According to r2SCAN meta-GGA, LaSCl (lanthanum sulfide chloride) (P4/nmm, No. 129) (remark: without LO-TO splitting) has a top zone-centre optical mode of 289 cm-1. At the PBE0 level, antifluorite Li2Se (Fm-3m) shows a calculated lowest direct band-gap energy E_dir of 5.148 eV. At the rSCAN level, AlB2-type yttrium disilicide shows an electronic density of states near the Fermi level (within about 0.2 eV) of 0.550 states/eV per atom. According to WC, ScNiSb (F-43m) (on the lattice of LuNiSb) has a net spin moment of 0.00 μB/atom. At the GW (G0W0 from PBEsol) level, rocksalt potassium bromide (Fm-3m, No. 225) shows a calculated band gap E_g of 7.09 eV. In the lab, KBr (Fm-3m) shows a band gap of 7.5 eV (NaCl structure, approximate value). According to LDA (VWN), BaCuSF (P4/nmm) has a calculated lowest direct band-gap energy E_dir of 1.460 eV. When it is measured, the band gap is 3.2 eV (P4/nmm, 298 K, bulk, undoped). At the GGA-PBE level, ε-titanium hydride (I4/mmm, No. 139) shows a Debye temperature from elastic constants of 421.0 K. At the EAM (force field) level, PtCuAl2 (P2/m) (remark: doubtful: it relaxed to a cell whose proportions differ from the given one's by over 8%) shows a Voigt–Reuss–Hill shear modulus of 48.42 GPa, a VRH Young's modulus of 130.7 GPa, a Poisson's ratio (Hill) of 0.349, a polycrystalline longitudinal sound velocity of 4.802 km s⁻¹, a transverse wave speed c_T in a polycrystalline solid of 2.312 km s⁻¹ and a Debye temperature from elastic constants of 318.6 K. According to DFT-LDA, CuAu-ordered Ga2PAs (P-4m2, No. 115) (-3% biaxial strain parallel to (001)) has an E_strained − E_unstrained of 16.84 meV/atom and an average of the two in-plane principal stresses (tension taken as positive) of -4.420 GPa. According to PBE+D3, rocksalt cesium chloride has a calculated band gap E_g of 4.74 eV. As measured, CsCl (Pm-3m) has a band gap of 8.3 eV. According to GGA-PBEsol, In (indium) (I4/mmm, No. 139) (under biaxial strain of +1.5% in the (001) plane, other dimensions fixed) has an electronic density of states near the Fermi level (within about 0.2 eV) of 0.459 states/eV per atom, a mean Fermi velocity ⟨v_F⟩ of 14.78 10⁵ m/s, an unscreened plasma energy averaged over polarisation directions of 10.40 eV, a bare in-plane plasma frequency ω_p,ab of 10.52 eV, an unscreened plasma frequency along c of 10.16 eV and a product of resistivity and electron mean free path, averaged over directions of 7.189 10⁻¹⁶ Ω m². When unstrained In (I4/mmm) is measured, the plasma energy is 10.9 eV (unrestricted Drude plus two-Lorentz fit). At the GGA-PBEsol level, Be2C (Fm-3m) (-0.8% biaxial strain in the (001) plane) shows a calculated band gap E_g of 1.02 eV. At the GGA-PBEsol level, Cu3Au-type TiIr3 shows a unit-cell parameter a of 3.834 Å, a volumetric mass density of 18.39 g/cm3 and an average nearest-neighbour interatomic distance of 2.711 Å. As measured, it has a = 3.845 Å (diffraction). At the GGA-PBE level, fcc lanthanum (Fm-3m, No. 225) (under biaxial strain of +2% in the (001) plane, other dimensions fixed) shows a calculated band gap E_g of 0.00 eV. Measurements on unstrained La (fcc, Fm-3m) find a band gap of 0 eV (a metal, no gap). According to PET-OMAD-S (machine-learned potential), AuCu2In intermetallic (P-3m1, No. 164) has a formation enthalpy of 0.12 eV/atom. At the GGA-PBE level, Ca3Pb (Pm-3m) shows a formation enthalpy of -0.39 eV/atom. According to GGA-PBEsol, B3 zinc oxide (ε = -4.5% along [111], all other strain components zero) has an average nearest-neighbour interatomic distance of 1.941 Å, a minimum first-shell distance around O of 1.941 Å and a longest O bond length in the first coordination shell of 1.947 Å. At the GGA-PBEsol level, In2GaAlAs4 (P-42m) shows a volumetric mass density of 5.122 g/cm3, an average nearest-neighbour interatomic distance of 2.512 Å, a unit-cell parameter a of 5.868 Å, a cell length c of 5.893 Å and a mean distance d_avg of the 4 nearest atoms from the As site of 2.547 Å. At the GGA-PBEsol level, LiF (Fm-3m) shows a mean atomic volume of 8.0 Å³/atom. As measured, it has a volume of 8.17 Å³/atom (diffraction). According to r²SCAN+rVV10, CuAu-ordered GaAlN2 (P-4m2) (-1% biaxial strain in the (001) plane) has a mean atomic volume of 10.8 Å³/atom. According to PET-OMat-S (machine-learned potential), A15 Nb3Sn (Pm-3n) has a mean atomic volume of 18.9 Å³/atom. In experiments on it, the volume is 18.33 Å³/atom (diffraction). At the WC level, SrSi2 (strontium disilicide) (P-3m1, No. 164) shows a c13 of 31.55 GPa, a c33 of 70.22 GPa, a c44 of 45.16 GPa, an unscreened plasma energy averaged over polarisation directions of 3.301 eV, a bare in-plane plasma frequency ω_p,ab of 3.563 eV and an unscreened plasma frequency along c of 2.701 eV. According to WC+SOC, fluorite-type AuIn2 (under biaxial strain of +3% in the (111) plane, other dimensions fixed) has an electronic density of states near the Fermi level (within about 0.2 eV) of 0.358 states/eV per atom and a mean Fermi velocity ⟨v_F⟩ of 11.12 10⁵ m/s. At the GGA-PBEsol level, LiZnP (F-43m) shows a formation enthalpy of -0.55 eV/atom.